Calculated properties

DFT (PBEsol) run on L10 MnPd finished: volume = 14.0 Å³/atom [observed: volume 14.84 Å³/atom (diffraction)]